Within DFT (r2SCAN), Mn2Co (P-3m1) is found to have a magnetic moment of 2.8 μB per atom.

Within DFT-PBEsol, intermetallic Pd2NiSn (No. 225) (keeping the Pd2AgSn lattice) is found to have a magnetic moment of 0.0 μB per atom.

Within DFT (LDA), intermetallic TiCo2Ga (No. 225) (+4.5% equibiaxial strain in (001)) is found to have a magnetic moment of 0.1 μB per atom. When unstrained TiCo2Ga (Fm-3m) is measured, the saturation moment per atom is 0.1875 μB.

Within hybrid DFT (HSE06), intermetallic Ni7Cu (No. 225) (keeping the Pd7Cu lattice) is found to have a magnetic moment of 0.7 μB per atom.

Within DFT-PBEsol, intermetallic Mn2NiPt9 (No. 164) ((0001) plane strained biaxially by +2.4%, remaining dimensions unchanged) is found to have a magnetic moment of 0.8 μB per atom.

Within PBEsol+U, CoGaF6 (R-3) is found to have a magnetic moment of 0.5 μB per atom.

Within MS0, B2 cobalt monosilicide (+1% [001] uniaxial strain, lateral dimensions fixed) is found to have a magnetic moment of 0.5 μB per atom.

Mg2NiO3 (Immm) (-0.5% uniaxial strain along [100]) was studied in hybrid DFT (HSE06), where its magnetic moment equals 0.0 μB per atom.

HfMo3S5Te3 (P3m1) was studied in DFT (LDA), where its magnetic moment equals 0.0 μB per atom.

intermetallic CrAu5 (No. 12) was studied in DFT-PBEsol (remark: not the ground state), where its magnetic moment equals 0.7 μB per atom.

Within optB88-vdW, Ca2Fe2OS2F2 (No. 139) is found to have a magnetic moment of 0.8 μB per atom.

Within r2SCAN+rVV10, FePb3SeTe3 (No. 160) (remark: not the ground state) is found to have a magnetic moment of 0.5 μB per atom.

intermetallic Fe2Al (No. 140) was studied in hybrid DFT (HSE06), where its magnetic moment equals 1.8 μB per atom.

InFeF6 (P-1) was studied in DFT-PBEsol, where its magnetic moment equals 0.0 μB per atom.

intermetallic HfFe4Au (No. 216) was studied in SCAN+rVV10, where its magnetic moment equals 1.5 μB per atom.

Within AM05, the strontium rhodium fluoride SrRhF6 (No. 148) is found to have a magnetic moment of 0.1 μB per atom.

Within r2SCAN+SOC, L10 MnPd (P4/mmm) (+3% uniaxial strain along [001], other dimensions held) is found to have a magnetic moment of 0.0 μB per atom.

Within hybrid DFT (HSE06), TbSF (No. 129) is found to have a magnetic moment of 2.0 μB per atom.

Within DFT-PBEsol, intermetallic Sc5Co4Pt (No. 123) is found to have a magnetic moment of 0.1 μB per atom.

the manganese germanide Mn2Ge (No. 194) (+0.5% equibiaxial strain in (0001)) was studied in r2SCAN+rVV10, where its magnetic moment equals 2.1 μB per atom.

Within hybrid DFT (HSE06), YFeAl2 (Cmcm) is found to have a magnetic moment of 0.6 μB per atom.

Within DFT-PBEsol, intermetallic Mn3Pb (No. 194) is found to have a magnetic moment of 1.2 μB per atom.

NiAs-type chromium(II) sulfide (No. 194) (keeping the NbS lattice) was studied in DFT (LDA), where its magnetic moment equals 1.2 μB per atom.

intermetallic Ca2ZnNiRu (No. 8) was studied in DFT (LDA), where its magnetic moment equals 0.1 μB per atom.

Within DFT-PBEsol, CsKBaMnBr6 (No. 156) is found to have a magnetic moment of 0.5 μB per atom.

intermetallic MnIr2 (No. 65) (+3.6% [010] uniaxial strain, lateral dimensions fixed) was studied in r2SCAN+rVV10, where its magnetic moment equals 0.9 μB per atom.

EuAgTeF (No. 129) (keeping the EuAgSeF lattice) was studied in BEEF-vdW, where its magnetic moment equals 1.8 μB per atom.

Within rVV10, the calcium manganese chloride CaMnCl6 (No. 5) is found to have a magnetic moment of 0.4 μB per atom.

Within mBEEF, intermetallic V3Mn6Zn2Cd (No. 65) (remark: doubtful) is found to have a magnetic moment of 1.2 μB per atom.

Within BEEF-vdW, the gadolinium scandium indium oxide Gd2ScInO (No. 123) (remark: not the ground state) is found to have a magnetic moment of 2.8 μB per atom.

the cobalt silver tin selenide CoAg2SnSe4 (No. 82) was studied in DFT-PBEsol (remark: not the ground state), where its magnetic moment equals 0.3 μB per atom.

Within LC-ωPBE, MgVO2 (C2/m) (+1% uniaxial strain along [100]) is found to have a magnetic moment of 0.0 μB per atom.